With PBEsol, we obtain for the (100) surface of Sc3Al2N5 (C2/m) (8.8 Å film) an electron affinity of 3.07 eV.
Calculations on the (110) surface plane of ordered Hf0.5Ti0.5O2 (#26) (3.6 Å thick film) with LDA+U yield an ionization energy of 7.55 eV.
Calculations on a sheet of Mo3Se2STe3 with rSCAN (remark: doubtful) yield an ionization energy of 4.91 eV.
With r²SCAN, we obtain for a film with its surfaces parallel to the (101) planes of BaZn2As2 (roughly 12 angstroms thick, using the ordered phase's crystallographic axes) a calculated band gap of 0.70 eV.
Calculations on the (010) surface plane of La2NiSnO6 (#14) (8.7 Å thick film) with PBE yield a calculated band gap of 0.72 eV.
With LDA (VWN), we obtain for the (10-10) surface plane of LaY (#166) (7.4 Å thick film) (remark: doubtful: it includes the strain energy of another functional's geometry) a surface energy of 1.08 J/m2.
With LDA, we obtain for the (001) surface of rock-salt TiC (Fm-3m) (10.7 Å film) a work function of 4.94 eV. As measured, it has a work function of 3.8 eV ((001) face, experiment quoted from Oshima et al.).
Calculations on a film with its surfaces parallel to the (001) planes of InI (indium monoiodide) (thickness ≈ 12 Å, K substituted for the outermost In) with PBEsol yield a mean distance to the nearest neighbour of 3.281 Å, a height between the outermost atoms of 9.848 Å and a distance from a replaced site to the nearest atom of the rest of the film of 3.472 Å.
Calculations on Pb2Mg4I11Br (#6) with PET-OMat-S+D3(BJ) (machine-learned potential) yield an energy of formation of -1.24 eV/atom.
Calculations on a nanosheet of BaSr3F4I4 with PBE0@PBE yield a calculated band gap of 6.31 eV.
With BLYP, we obtain for the (11-20) surface plane of PbCdSSe (#160) (6.3 Å thick film) (remark: doubtful: it includes the strain energy of another functional's geometry) a surface energy of 0.22 J/m2.
With PBEsol, we obtain for the (10-10) surface plane of TiNbRu4Al2 (#166) (5.0 Å thick film) a mean distance to the nearest neighbour of 2.479 Å, a distance between the film's outermost nuclei of 3.672 Å and a shortest distance between two atoms of 2.368 Å.
Calculations on substitutional N on the O site (N_O) (site 4 of 4) in SrPbTi2O6 (#25) (with 16.7% nitrogen) with rSCAN yield a net spin moment of the cell of 1 μB and a largest spin moment on one atom of 0.291 μB.
With PBE, we obtain for PbTi3O8 (#65) a calculated widest gap near the Fermi level of 0.884 eV and a calculated gap between filled and empty levels of 0.884 eV.
With PBEsol, we obtain for a neutral vacancy on the O sublattice (V_O) in CdO (cadmium monoxide) (#44) (32-atom simulation cell, -1% equibiaxial strain parallel to (110)) a mean outward shift of the defect site's first shell of neighbours of -0.264 Å and a largest shift of a host atom of 0.282 Å.
With HSEsol, we obtain for SrBiSbO6 (#149) a calculated band gap of 3.20 eV.
With r²SCAN, we obtain for SnGeCSi9 (#8) a volume of 19.5 Å³/atom.
With PBEsol, we obtain for a neutral vacancy on the Cu sublattice (V_Cu) in AgCuAl (#156) (27-atom simulation cell) (remark: doubtful: the k-mesh, or the interpolation on it, may be too coarse) a density of states within about 0.4 eV of the Fermi level of 0.314 states/eV per atom.
With PBEsol, we obtain for substitutional N on the O site (N_O) in Y2CO (#166) (on 1 of 7 sublattice sites) a density of states within about 0.4 eV of the Fermi level of 0.245 states/eV per atom.
With r²SCAN, we obtain for a film with its surfaces parallel to the (010) planes of ordered Hf0.5Zr0.5Si (thickness ≈ 11 Å, indices referred to the ordered cell, Ti substituted for the outermost Zr) (remark: doubtful) a work function of 4.21 eV.
Calculations on AlAs (aluminium arsenide) (#119) ((001) biaxial strain, ε_∥ = +1.5%) with PBE yield a lattice constant a of 4.114 Å and a lattice constant c of 5.651 Å.
Calculations on a nanosheet of SnO (tin(II) oxide) (#31) (1L nanosheet) with HSE06@PBE yield an ionization energy of 6.03 eV. Measurements on SnO (P4/nmm) find an ionisation energy of 4.65 eV (film, p-type, measured in air, photoelectron spectroscopy in air).
Calculations on the (10-10) surface plane of wurtzite aluminium nitride (10.8 Å thick film) with PBEsol yield a surface energy of 2.31 J/m2.
With PBEsol, we obtain for the (11-20) surface plane of hexagonal close-packed aluminium (8.5 Å thick film) (remark: doubtful) a density of states within about 0.2 eV of the Fermi level of 0.417 states/eV per atom.
Calculations on CuAl7 (Cmmm) with MACE-MPA-0 (machine-learned potential) yield an energy of formation of -0.02 eV/atom.
With r2SCAN+rVV10, we obtain for the (11-20) surface plane of NaYAsBr (#160) (12.4 Å thick film) an electron affinity of 2.53 eV.
With BLYP, we obtain for substitutional Sn on the Ta site (Sn_Ta) in C15 TaV2 (#227) (on 1 of 8 sublattice sites) a density of states within about 0.4 eV of the Fermi level of 1.148 states/eV per atom.
With PBEsol, we obtain for the (100) surface plane of ZrGeSb (#129) (5.7 Å thick film) a mean distance to the nearest neighbour of 2.799 Å, a distance between the film's outermost nuclei of 3.843 Å and a shortest distance between two atoms of 2.650 Å.
With r²SCAN, we obtain for ordered PtS0.5Se1.5 (#6) a density of states within about 0.2 eV of the Fermi level of 0.139 states/eV per atom.
With TPSS, we obtain for ordered Hf0.2Ti0.8N (#87) a density of states within about 0.4 eV of the Fermi level of 0.428 states/eV per atom.
With PBE, we obtain for a neutral Ti vacancy in Ba4Ti2PtO10 (Cmce) (34-atom cell) a net spin moment of the cell of 4 μB and a largest spin moment on one atom of 0.616 μB.
With SevenNet-l3i5 (machine-learned potential), we obtain for the (010) surface plane of InAlO3 (#9) (9.2 Å thick film) a surface energy of 1.15 J/m2.